DFT (r2SCAN) gives Cd3MnFeO5 (Cm) a largest spin moment on one atom of 4.510 μB.
optB88-vdW predicts that a sheet of ZrSSe has a hole mass (harmonic mean over directions) of 0.213 m_e.
PET-OMat-S (machine-learned potential) predicts that MgNiAsCl (P-6m2, hexagonal) has a volume of 21.7 Å³/atom.
In experiments on unstrained ZnS (F-43m), the static permittivity is 8.9 (300 K, oscillator fit to infrared reflectivity). DFT (PBEsol) gives wurtzite zinc monosulfide (-3% [11-20] uniaxial strain) a static dielectric constant of 8.7.
PET-OMAD-S (machine-learned potential) predicts that intermetallic RhPtCo3Al10 (Pm, monoclinic) (+1.5% biaxial strain parallel to (001)) has an energy relative to the unstrained cell of 4.982 meV/atom and a mean in-plane stress, positive in tension of 3.318 GPa.
HSE06@PBE gives hafnium zirconate (HfZrO4) (Pc, monoclinic) a calculated band gap of 5.90 eV.
DFT (r2SCAN) predicts that RbCa4AsO3 (P-6m2, hexagonal) has a calculated smallest direct gap of 2.061 eV.
In the lab, AuZn (Pm-3m) shows a bulk modulus of 138.4 GPa (single crystal, from measured elastic constants). PBE+D4 predicts that B2 AuZn has a bulk modulus of 137 GPa.
DFT (PBE) gives L12 LuAl3 (+1% biaxial strain parallel to (001)) a density of states within about 0.2 eV of the Fermi level of 0.361 states/eV per atom, an energy relative to the unstrained cell of 1.626 meV/atom and a mean in-plane stress, positive in tension of 1.685 GPa.
PBEsol+D3(BJ)+SOC gives tin antimonide (SnSb) (P6/mmm, hexagonal) a density of states within about 0.2 eV of the Fermi level of 0.527 states/eV per atom and a mean Fermi velocity of 12.94 10⁵ m/s.
DFT (r2SCAN) gives indium copper oxide (InCu3O2) (Cmme, orthorhombic) a volume of 15.1 Å³/atom.
PET-OMat-S (machine-learned potential) predicts that a sheet of SiV2MoO10 (+0.75% uniaxial strain in its plane, at right angles to a shortest lattice vector) has an energy relative to the unstrained cell of 0.132 meV/atom and a uniaxial stress, positive in tension of 0.229 N/m.
SCAN gives PdPt3 (P4/mmm) a density of states within about 0.2 eV of the Fermi level of 1.601 states/eV per atom and a mean Fermi velocity of 3.537 10⁵ m/s.
DFT (PBE) predicts that Ti2Pb3C3Sn2 (P3m1, trigonal) has a calculated band gap of 0.00 eV.
r²SCAN+rVV10 gives Mg2SnSiN4 (I-4, tetragonal) (+1.5% biaxial strain parallel to (100)) a calculated band gap of 2.34 eV.
PBE+D3(BJ) predicts that tin(II) oxide (SnO) (Cmc21, orthorhombic) (at 6 GPa) has a longest distance from O to its first shell of neighbours of 2.398 Å and a change in volume of -11.76 %.